Task: estimate the HSE06 result for the (100) surface of ordered ZnS0.6Se0.2Te0.2 (space group Imm2, #44) (7.9 Å film).
Answer: calculated band gap 2.51 eV

Q: What does HSE06@PBE give for the (0001) surface of Ag3AuS2 (space group R32) (11.0 Å film)?
A: The calculated band gap is 1.79 eV.

Experimentally, bulk YBi (Fm-3m) has a band gap of 0 eV (metallic, no gap).
Task: estimate the revPBE result for the (001) surface of rock-salt YBi (space group Fm-3m) (15.8 Å film).
Answer: calculated band gap 0.00 eV

Q: What does LDA give for a nanosheet of HfNbS4 (space group P2/m, #10) (3 layers)?
A: The calculated band gap is 0.00 eV.

Q: What does r2SCAN+D3(BJ) give for Na5InSe2S2 (space group P21, #4)?
A: The calculated band gap is 2.30 eV.

In the lab, bulk TiO2 (phase not stated) shows a band gap of 3.2 eV (pure).
Q: What does PBE give for the (001) surface of baddeleyite-type TiO2 (space group P21/c) (7.4 Å film)?
A: The calculated band gap is 2.89 eV.

Q: What does r2SCAN give for Y3LuNi4Sb4 (space group P-43m, #215)?
A: The calculated band gap is 0.37 eV.

Measurements on bulk SiO2 (phase not stated) find a band gap of 9.0 eV (indirect).
Task: estimate the PBE result for the (110) surface of SiO2 (silica) (space group I-4, #82) (12.5 Å film).
Answer: calculated band gap 3.71 eV

Experiment gives GeS (Pnma) a band gap of 1.7 eV (orthorhombic distorted rocksalt).
Task: estimate the GW (G0W0 from PBE) result for orthorhombic germanium monosulfide.
Answer: calculated band gap 1.40 eV

In experiments on bulk Ga2O3 (β, C2/m), the optical gap is 4.7 eV (single crystal, (100) face, UV transmission).
Q: What does PBE+D4 give for the (100) surface of beta-gallium oxide (18.2 Å film)?
A: The calculated band gap is 1.96 eV.

Task: estimate the HSE06 result for ordered Mg0.5Zn0.5Te0.75Se0.25 (space group R3m, #160).
Answer: calculated band gap 1.66 eV

In experiments on SnS2 (P-3m1), the band gap is 2.28 eV (single crystal, XPS and inverse photoemission).
Task: estimate the PBE+D3 result for SnS2 (tin disulfide) (space group Fd-3m, #227).
Answer: calculated band gap 1.16 eV

Q: What does PBE give for the (10-10) surface of MnPtTe2 (space group P-3m1, #164) (14.8 Å film)?
A: The calculated band gap is 0.00 eV.

Task: estimate the WC result for the (001) surface of AgAl (space group I41/amd, #141) (10.5 Å film).
Answer: calculated band gap 0.00 eV

Q: What does HSE06@PBE give for the (100) surface of Si2CN4 (space group Aea2, #41) (13.8 Å film)?
A: The calculated band gap is 5.16 eV.

Task: estimate the HSE06@PBE result for ordered Ga0.25Al0.75P0.75As0.25 (space group Cm, #8).
Answer: calculated band gap 2.07 eV

Q: What does LDA give for a nanosheet of ordered GaTe0.25Se0.75 (space group Cm, #8) (2 layers)?
A: The calculated band gap is 1.13 eV.

Task: estimate the PBEsol result for the (001) surface of ordered Sn0.5Ge0.5O2 (space group P21/c, #14) (9.8 Å film).
Answer: calculated band gap 0.87 eV

Experiment gives HgS (F-43m) an optical gap of 0.54 eV (film, absorption edge from transmission and reflection).
Task: estimate the HSE06 result for beta-HgS (space group F-43m).
Answer: calculated band gap 0.42 eV

Q: What does optB86b-vdW give for the (111) surface of MnCo3 (space group Pm-3m, #221) (3.9 Å film) (remark: doubtful)?
A: The calculated band gap is 0.00 eV.

Q: What does PBE give for LaSeBr (space group Pnma, #62)?
A: The calculated band gap is 1.59 eV.

Task: estimate the r2SCAN+rVV10 result for a (11-20)-oriented slab of Ga2NAs (about 7 Å thick (on the ordered crystal's own axes)).
Answer: calculated band gap 0.82 eV

Task: estimate the PBE result for Si2GeN4 (space group P21/m, #11).
Answer: calculated band gap 3.49 eV

Q: What does LDA give for the (100) surface of CoNiSi4 (space group Pmmn, #59) (5.6 Å film)?
A: The calculated band gap is 0.00 eV.

Task: estimate the r2SCAN result for the (11-20) surface of HfTa (space group R-3m, #166) (7.6 Å film).
Answer: calculated band gap 0.00 eV

Task: estimate the r2SCAN result for the (11-20) surface of Al2NP (space group P3m1, #156) (8.7 Å film).
Answer: calculated band gap 1.53 eV

Task: estimate the r2SCAN result for a nanosheet of TaWTe4.
Answer: calculated band gap 0.00 eV

Task: estimate the HSE06@PBE result for ordered Hf0.5Zr0.5GeO4 (space group I-4, #82).
Answer: calculated band gap 6.10 eV

In experiments on ZrO2 (phase not stated), the band gap is 5.8 eV (gate oxide).
Q: What does RPBE give for polar orthorhombic zirconia?
A: The calculated band gap is 3.89 eV.

Task: estimate the LDA result for PtNiGeSi (space group Pmn21).
Answer: calculated band gap 0.00 eV

Q: What does HSE06 give for Sr2OsH6 (space group Fm-3m)?
A: The calculated band gap is 3.74 eV.

Task: estimate the PBE result for the (110) surface of Ba3ZnP2S (space group P4/mmm, #123) (13.2 Å film).
Answer: calculated band gap 0.48 eV